Compound  Symmetry  Case  Functional  Remark  Volume [Å³ per atom]  observed
rhombohedral Ga₃B₄Sb₇  R3m, rhombohedral  -  DFT-r2SCAN  -  22.5  -
monoclinic SnWS₄  Cm, monoclinic  -  DFT (LDA)  -  19.4  -
tetragonal RhGe₂  I4/mcm, tetragonal  -  optB88-vdW  -  16.7  -
rhombohedral SrPbSn₂O₆  R3, rhombohedral  +1.6% axial strain in the [0001] direction  DFT-r2SCAN  -  15.3  -
elpasolite Cs₂NaLuCl₆  -  -  N12  -  30.4  -
tetragonal CoMn₃Ni₄  P4/mmm, tetragonal  +1.6% axial strain in the [110] direction  DFT-PBEsol  not the ground state  10.5  -
rhombohedral Lu₂C₃N₆  R3̄c, rhombohedral  -0.8% axial strain in the [11̄00] direction  DFT-r2SCAN  -  15.1  unstrained Lu2C3N6 (R-3c): volume = 15.13 Å³/atom (293 K, diffraction)
monoclinic ZrSe₂Br₂  C2/m, monoclinic  under biaxial strain of -1.2% in the (001) plane  rVV10  -  27.5  -
NiB  Cmcm  -  DFT-r2SCAN  -  7.9  volume = 8.02 Å³/atom (diffraction)
tetragonal LaCuSb₂  P4/nmm, tetragonal  -  DFT-HSE06  -  24.9  -
La2AgAl7  P-4m2  -  DFT-r2SCAN  -  21.1  -
Y3ZnAl3Si2  P-62m  -  MS-PBEl  -  19.7  -
trigonal AgGeBi  P3m1, trigonal  -  DFT-PBEsol  -  22.9  -
CsCl-type RuAl  -  -  DFT-HSE06  -  13.1  volume = 13.39 Å³/atom (diffraction)
cubic TiPdAuIn  F4̄3m, cubic  -  DFT-HSE06  -  17.1  -
tetragonal Y₄Au₃Zn  P4/mmm, tetragonal  -  DFT-r2SCAN  -  22.9  -
tetragonal AgCuHgSnTe₄  I4̄, tetragonal  at 2 gigapascals  r²SCAN+rVV10+SOC  -  30.2  -
monoclinic SnGeSi  C2/m, monoclinic  under biaxial strain of -2.4% in the (100) plane  BEEF-vdW  -  25.7  -
MnP-type PtSi  -  -  mBEEF  -  14.6  volume = 14.79 Å³/atom (diffraction)
rhombohedral Ge₃ScGaTe₆  R3m, rhombohedral  -  DFT (LDA)  -  26.5  -
trigonal SiGe₄C  P3m1, trigonal  at 6 gigapascals  DFT-PBEsol  -  17.6  -
orthorhombic TaW₅  Cmmm, orthorhombic  at 3 gigapascals  DFT-PBEsol  -  15.8  -
tetragonal GaB₂N₂P  I4̄m2, tetragonal  under biaxial strain of +2.4% in the (001) plane  DFT-PBEsol  -  9.8  -
tetragonal Hf₃NbN₄  I4/mmm, tetragonal  -  DFT-HSE06  -  11.3  -